Simulation summary

## ordered Cd0.5Zn0.5Se (#160), (11-20) slab, 4.1 Å thick film
HSE06@PBE results
ionization potential: 6.44 eV

## NaLiNb2O6 (R3), Ti substituting for Nb (site 1 of 2), 25% Ti
DFT-PBE results
lattice parameter a: 5.394 Å
unit cell dimension c: 13.92 Å
average distance from the dopant site to its 3 nearest neighbors: 1.875 Å
per-atom volume change ΔV/V0: -0.543 %

## CoNiO2 (#166), (11-20) slab, 7.0 Å thick film
DFT-PBE results
remark: doubtful: it includes the strain energy of another functional's geometry
γ_surf: 1.32 J/m^2

## MnMgS2 (#8)
WC results
remark: not the ground state
total magnetic moment per atom: 1.25 μ_B/atom

## ZnGePAs (R3m)
DFT (LDA) results
remark: doubtful: it includes the strain energy of another functional's geometry
heat of formation: -0.13 eV atom⁻¹

## BiSnSbTe4 (#160), 2D slab, 2-layer slab
rev-vdW-DF2 results
remark: doubtful
electron affinity: 4.53 eV

## nickeline (NiAs) (P63/mmc), neutral Ni vacancy, 32-atom cell
DFT-PBEsol results
N(E) within ~0.4 eV of EF: 0.561 states/eV per atom

## VCu3Se2S2 (#35)
DFT-PBE results
remark: doubtful
relative permittivity εr (electronic contribution, averaged over directions): 7.651
orientationally averaged refractive index in the long-wavelength limit: 2.766

## ordered GeS0.2Te0.8 (#8)
DFT (LDA) results
lattice parameter a: 7.205 Å
length of lattice vector b: 4.057 Å
unit cell dimension c: 16.57 Å
volumetric mass density: 6.262 g/cc
average nearest-neighbor distance ⟨dNN⟩: 2.703 Å
lattice angle β of the conventional cell: 97.50 °

## GeLuScTiO6 (#146), hafnium at the lutetium position, 1 of 4 replaced
DFT (LDA) results
cell spin magnetic moment: 0.995 μ_B
largest single-site spin moment (m_max): 0.189 μ_B

## In4NAs3 (#160), (11-20) slab, 8.1 Å thick film
DFT-r2SCAN results
calculated energy gap: 0.89 eV

## V2MnCoSb2 (R3m), (11-20) surface, 8.3 Å film
PET-OMat-S (machine-learned potential) results
γ_surf: 1.41 J/m^2

## PbPd2Lu2 (#127)
DFT-PBEsol results
mean atomic volume: 20.8 A^3/atom
experiment: volume 21.07 Å³/atom (diffraction)

## PdFe (#166), (10-10) slab, 3.9 Å thick film
DFT-PBE results
electron work function: 4.54 eV

## InBr (Cmcm), sheet, 3 layers
DFT (LDA) results
electron affinity: 3.53 eV

## rock-salt ZnO
DFT-PBEsol results
remark: doubtful
calculated energy gap: 0.81 eV
experiment: ZnO (wurtzite, P63mc): band gap 3.35 eV (300 K, direct)